First-principles data

Al3LaPd2RhY2 in #38
functional: WC
computed band gap E_g: 0.00 eV

HgPSb in #160
functional: RPA@r²SCAN
remark: doubtful: it includes the strain energy of another functional's geometry
formation energy per atom: 0.16 eV per atom

copper(I) dicyanamide in #62
functional: r²SCAN
cell parameter a: 15.33 Å
b: 3.488 Å
c: 6.099 Å
density ρ: 2.640 g/cc
mean distance to the closest neighbouring atom: 1.296 Å
shortest C–neighbor distance in the first coordination shell: 1.172 Å

MnSb2Sc in #164
functional: PET-OMat-S (machine-learned potential)
Voigt–Reuss–Hill shear modulus: 38.12 GPa
Young's modulus E in the Hill approximation: 94.51 GPa
elastic constant C11: 96.91 GPa
elastic constant C12: 36.34 GPa
elastic constant C13: 47.99 GPa
elastic constant C33: 85.94 GPa

cuprite dicopper oxide, +2.25% shear deformation between [110] and [001]
functional: BEEF-vdW
computed band gap E_g: 0.47 eV
measured: unstrained Cu2O (Pn-3m): band gap = 2.2 eV (direct)

TiIrCu4 in F-43m
functional: HSE06
computed band gap E_g: 0.00 eV

InKS2 in #33, +2% biaxial strain parallel to (100), zero out-of-plane strain
functional: HSE06
computed smallest valence-to-conduction band gap at the same k-point: 3.004 eV

Ag3F7Ti in #160
functional: r²SCAN
m_e*: 0.68 m0

wurtzite cadmium(II) telluride, +1.2% shear deformation between [11-20] and [1-100]
functional: HSE06
mean distance to the closest neighbouring atom: 2.838 Å
shortest Te–neighbor distance in the first coordination shell: 2.838 Å
longest Te–X distance (X = first-shell neighbor): 2.846 Å

LaN2O2SiY in #156
functional: HSE06
average volume per atom: 16.5 Å^3/atom

IrNi4 in #139
functional: PBEsol+DMFT
highest long-lived on-site d-electron moment in the paramagnetic (PM) phase: 0.330 μB
maximum equal-time d-shell moment: 1.054 μB
ratio of the quasiparticle effective mass to the band mass: 1.968

Ru5Ni2Sn4 in P3m1
functional: PET-OMat-S (machine-learned potential)
bulk elastic modulus: 170 GPa

CGeSi12 in #160
functional: WC
N(E) within ~0.4 eV of E_F: 0.062 states/eV per atom

CuN2Ni7 in #123
functional: HSE06
net spin moment: 0.36 μB/atom

Ag3Cu4Hf4Pd in #42
functional: PBEsol
average volume per atom: 16.1 Å^3/atom

silver(I) dicyanamide in #62, +2.4% biaxial strain parallel to (100), zero out-of-plane strain
functional: HSE12s
computed band gap E_g: 5.01 eV

AlAsHRb in #186
functional: PET-OMAD-S (machine-learned potential)
average volume per atom: 22.8 Å^3/atom

B2Ge2H12N2 in #14, under 4 GPa pressure
functional: r²SCAN+rVV10
cell parameter a: 4.169 Å
b: 6.975 Å
c: 10.57 Å
density ρ: 2.446 g/cc
mean distance to the closest neighbouring atom: 1.250 Å
shortest B–neighbor distance in the first coordination shell: 1.209 Å

hexagonal strontium nickelate, under uniaxial strain of +1.5% in the [1-100] direction
functional: r²SCAN
average volume per atom: 12.0 Å^3/atom

AlInTe2 in #8, under uniaxial strain of +1.5% in the [100] direction
functional: r²SCAN
elastic strain energy: 0.954 meV per atom
uniaxial normal stress (compression negative): 0.623 GPa

CrCsS2 in #71
functional: WC
N(E) within ~0.2 eV of E_F: 0.556 states/eV per atom
spin polarization around the Fermi energy: 99.06 %
largest on-site spin moment: 2.938 μB

HgMg2Se2Te in #36
functional: LMBJ
m_e*: 0.25 m0

AgIn5La in #123, -2.25% (001) biaxial strain
functional: PET-MAD-S 1.6 (machine-learned potential)
elastic strain energy: 4.407 meV per atom
average in-plane stress (tensile positive): -1.191 GPa

L21 Ir2MnSi
functional: TPSS
net spin moment: 1.26 μB/atom

LaCdIn5 in P4/mmm
functional: PBEsol
remark: doubtful
N(E) within ~0.2 eV of E_F: 0.373 states/eV per atom
elastic constant C33: 83.89 GPa

Al5Cu4Rh in #12
functional: PBEsol
N(E) within ~0.2 eV of E_F: 0.275 states/eV per atom
Voigt–Reuss–Hill shear modulus: 73.41 GPa
Young's modulus E in the Hill approximation: 186.7 GPa
Poisson's ratio (Hill): 0.271
speed of sound (longitudinal, polycrystalline): 6.292 km s⁻¹
transverse acoustic velocity v_T in polycrystalline form: 3.525 km s⁻¹

CeGa in #63, +1% (001) biaxial strain
functional: PBEsol
cell parameter a: 4.332 Å
b: 11.14 Å
c: 4.042 Å
density ρ: 7.146 g/cc
mean distance to the closest neighbouring atom: 2.826 Å
shortest Ga–neighbor distance in the first coordination shell: 2.575 Å
measured: CeGa (Cmcm): a = 4.473, b = 11.339, c = 4.201 Å (on the paper's own axes)

GePbSn2 in #187, -0.8% (10-10) biaxial strain
functional: r²SCAN
average volume per atom: 33.2 Å^3/atom

B2CaF2O3 in #157, lattice parameters set to SrB2O3F2 values
functional: WC
computed band gap E_g: 6.43 eV

Bi5O12V2 in #12, ↑↓↑↓ spin stacking of (110) planes
functional: HSE12s
largest on-site spin moment: 1.016 μB

CrFe2S4 in #8
functional: PBEsol
average volume per atom: 12.9 Å^3/atom

cubic cesium manganese trichloride, +1.5% (001) biaxial strain
functional: LDA
net spin moment: 0.00 μB/atom